Computed values

orthorhombic Au7Gd3Li2Sn2 (Pnnm, orthorhombic); PBE+U; volume: 21.3 Å³/atom
wurtzite zinc oxide, ε_[11-20] = +2%, uniaxial; Tersoff (force field); volume: 11.8 Å³/atom; vs observed: unstrained ZnO (P63mc): volume 11.90 Å³/atom (298 K, diffraction)
tetragonal Si2Sn (I-4m2, tetragonal), biaxially strained by +0.8% in the (110) plane; r2SCAN; volume: 24.9 Å³/atom
orthorhombic ordered Ga0.75In0.25N (Pmmm, orthorhombic); MACE-MPA-0 (machine-learned potential); volume: 10.6 Å³/atom